Within r²SCAN+rVV10, trigonal WMo3SeTe7 (P3m1) is found to have an a-axis lattice constant of 3.508 Å, a length of lattice vector c of 28.14 Å, a crystallographic density Dx of 7.992 g/cm³, a mean nearest-neighbour (NN) spacing of 2.691 Å, a shortest Te–X distance (X in the first shell) of 2.713 Å and a distance from Te to its farthest first-shell neighbor of 2.725 Å.
In experiments on ScAl3C3 (P63/mmc), a = 3.355, c = 16.776 Å (diffraction). ScAl3C3 (P63/mmc) was studied in DFT (r2SCAN), where its a-axis lattice constant equals 3.346 Å, its length of lattice vector c equals 16.72 Å, its crystallographic density Dx equals 3.317 g/cm³ and its mean nearest-neighbour (NN) spacing equals 2.060 Å.
Within DFT-PBE, monoclinic ordered In0.25Ga0.75Sb (Pm) is found to have an a-axis lattice constant of 7.342 Å, a cell parameter along the b axis of 4.453 Å, a length of lattice vector c of 7.728 Å, a crystallographic density Dx of 5.331 g/cm³, a mean nearest-neighbour (NN) spacing of 2.710 Å and a lattice angle β of the conventional cell of 90.02 degrees.
IrPtGe2 (Pmn21) (at 3 GPa) was studied in DFT (r2SCAN), where its a-axis lattice constant equals 3.659 Å, its cell parameter along the b axis equals 5.533 Å, its length of lattice vector c equals 6.194 Å, its crystallographic density Dx equals 14.10 g/cm³, its mean nearest-neighbour (NN) spacing equals 2.464 Å and its shortest Ir–X distance (X in the first shell) equals 2.477 Å.
rhombohedral Ru2CoPdSi8 (R3m) (at 9 GPa) was studied in DFT-PBEsol, where its a-axis lattice constant equals 3.719 Å, its length of lattice vector c equals 41.24 Å, its crystallographic density Dx equals 5.971 g/cm³, its mean nearest-neighbour (NN) spacing equals 2.339 Å, its shortest Si–X distance (X in the first shell) equals 2.201 Å and its distance from Si to its farthest first-shell neighbor equals 2.680 Å.
cubic TiMo3 (Pm-3n) was studied in DFT-PBEsol, where its a-axis lattice constant equals 4.988 Å, its crystallographic density Dx equals 8.985 g/cm³ and its mean nearest-neighbour (NN) spacing equals 2.568 Å.
Within DFT (LDA), tetragonal HfZrSi2O8 (I-4m2) is found to have an a-axis lattice constant of 6.542 Å, a length of lattice vector c of 5.929 Å, a crystallographic density Dx of 5.941 g/cm³, a mean nearest-neighbour (NN) spacing of 1.699 Å, a shortest Zr–X distance (X in the first shell) of 2.105 Å and a distance from Zr to its farthest first-shell neighbor of 2.249 Å.
Within DFT (LDA), rhombohedral ordered Si0.5Ge0.5 (R-3m) (+1.5% uniaxial strain along [0001]) is found to have an a-axis lattice constant of 3.892 Å, a length of lattice vector c of 19.35 Å, a crystallographic density Dx of 3.954 g/cm³, a mean nearest-neighbour (NN) spacing of 2.372 Å, a shortest Si–X distance (X in the first shell) of 2.353 Å and a distance from Si to its farthest first-shell neighbor of 2.391 Å.
rhombohedral HoNi3Ge7 (R-3c) was studied in DFT-PBE, where its a-axis lattice constant equals 7.863 Å and its length of lattice vector c equals 19.97 Å.
orthorhombic BaCaV2O7 (Immm) was studied in PBE+U, where its a-axis lattice constant equals 3.857 Å, its cell parameter along the b axis equals 7.509 Å and its length of lattice vector c equals 19.49 Å.
orthorhombic MoReS2Te2 (Imm2) was studied in DFT (r2SCAN), where its a-axis lattice constant equals 7.025 Å, its cell parameter along the b axis equals 7.349 Å, its length of lattice vector c equals 10.31 Å, its crystallographic density Dx equals 7.505 g/cm³, its mean nearest-neighbour (NN) spacing equals 2.494 Å and its shortest Re–X distance (X in the first shell) equals 2.342 Å.
Within DFT-PBE, orthorhombic AgInSSe (I212121) is found to have an a-axis lattice constant of 5.990 Å, a cell parameter along the b axis of 6.104 Å, a length of lattice vector c of 11.80 Å, a crystallographic density Dx of 5.136 g/cm³ and a mean nearest-neighbour (NN) spacing of 2.561 Å.
Cs4SnS4 (P-43m) was studied in DFT-PBEsol, where its a-axis lattice constant equals 6.925 Å, its crystallographic density Dx equals 3.893 g/cm³ and its mean nearest-neighbour (NN) spacing equals 2.888 Å.
An atomically thin sheet of GeSb2SeTe3 was studied in DFT-PBEsol, where its a-axis lattice constant equals 4.138 Å, its mean nearest-neighbour (NN) spacing equals 2.918 Å and its height difference Δz between the highest and lowest atoms equals 10.65 Å.
Experimentally, MnSb (hexagonal, P63/mmc) at ambient pressure has a density of 6.9 g/cm³ (298 K). hexagonal MnSb (P63/mmc) (at 7.5 GPa) was studied in DFT (LDA), where its a-axis lattice constant equals 3.831 Å, its length of lattice vector c equals 5.195 Å, its crystallographic density Dx equals 8.885 g/cm³, its mean nearest-neighbour (NN) spacing equals 2.565 Å and its ⟨d⟩ from the Mn site to its 8 NNs equals 2.573 Å.
In experiments on unstrained Cs2PtC2 (P-3m1), a = 5.63, c = 5.229 Å (diffraction). Within DFT-PBEsol, trigonal Cs2PtC2 (P-3m1) (+4.5% uniaxial strain along [0001]) is found to have an a-axis lattice constant of 5.553 Å, a length of lattice vector c of 5.432 Å, a crystallographic density Dx of 5.550 g/cm³, a mean nearest-neighbour (NN) spacing of 2.239 Å, a shortest Cs–X distance (X in the first shell) of 3.271 Å and a distance from Cs to its farthest first-shell neighbor of 3.746 Å.
RbCuAlN2 (P-4m2) (+0.5% biaxial strain in the (001) plane) was studied in DFT-PBE, where its a-axis lattice constant equals 3.703 Å, its length of lattice vector c equals 6.326 Å, its crystallographic density Dx equals 3.905 g/cm³, its mean nearest-neighbour (NN) spacing equals 2.203 Å, its shortest Cu–X distance (X in the first shell) equals 1.988 Å and its distance from Cu to its farthest first-shell neighbor equals 1.988 Å.
W4S3Te5 (Pm) (-1% uniaxial strain along [010]) was studied in r²SCAN+D3(BJ), where its a-axis lattice constant equals 6.016 Å, its cell parameter along the b axis equals 3.324 Å, its length of lattice vector c equals 14.34 Å, its crystallographic density Dx equals 8.543 g/cm³, its mean nearest-neighbour (NN) spacing equals 2.573 Å and its shortest W–X distance (X in the first shell) equals 2.392 Å.
tetragonal MnPtNi6 (P4/mmm) was studied in DFT-PBE, where its a-axis lattice constant equals 3.611 Å, its length of lattice vector c equals 7.245 Å, its crystallographic density Dx equals 10.58 g/cm³, its mean nearest-neighbour (NN) spacing equals 2.532 Å, its shortest Mn–X distance (X in the first shell) equals 2.525 Å and its distance from Mn to its farthest first-shell neighbor equals 2.554 Å.
Within PBE+D3(BJ), trigonal CdGa2SnO6 (P-3m1) (+1% biaxial strain in the (0001) plane) is found to have an a-axis lattice constant of 3.285 Å, a length of lattice vector c of 13.26 Å, a crystallographic density Dx of 6.253 g/cm³, a mean nearest-neighbour (NN) spacing of 1.980 Å, a shortest Cd–X distance (X in the first shell) of 2.289 Å and a distance from Cd to its farthest first-shell neighbor of 2.289 Å.
In2AlP2Sb (Imm2) (+0.75% biaxial strain in the (100) plane) was studied in DFT-PBEsol, where its a-axis lattice constant equals 4.170 Å, its cell parameter along the b axis equals 4.265 Å, its length of lattice vector c equals 18.00 Å, its crystallographic density Dx equals 4.567 g/cm³, its mean nearest-neighbour (NN) spacing equals 2.533 Å and its shortest In–X distance (X in the first shell) equals 2.558 Å.
Within DFT-PBE, monoclinic TiSi2O6 (C2) (+0.75% biaxial strain in the (001) plane) is found to have an a-axis lattice constant of 9.551 Å, a cell parameter along the b axis of 5.097 Å, a length of lattice vector c of 5.759 Å, a crystallographic density Dx of 2.370 g/cm³, a mean nearest-neighbour (NN) spacing of 1.654 Å and a shortest O–X distance (X in the first shell) of 1.631 Å.
Experimentally, GeSb2Te4 (stable, layered, R-3m) at ambient pressure has a density of 6.467 g/cm³ (calculated from lattice parameters). tetragonal GeSb2Te4 (I-4m2) (at 1 GPa) was studied in DFT-PBEsol, where its a-axis lattice constant equals 5.978 Å, its length of lattice vector c equals 11.77 Å, its crystallographic density Dx equals 6.524 g/cm³, its mean nearest-neighbour (NN) spacing equals 2.945 Å and its first-shell ⟨d⟩ at the Te site equals 2.985 Å.
orthorhombic CaZn2Cu3 (Cmmm) was studied in DFT (r2SCAN), where its a-axis lattice constant equals 5.223 Å, its cell parameter along the b axis equals 8.818 Å, its length of lattice vector c equals 4.086 Å, its crystallographic density Dx equals 6.379 g/cm³, its mean nearest-neighbour (NN) spacing equals 2.592 Å and its shortest Ca–X distance (X in the first shell) equals 2.978 Å.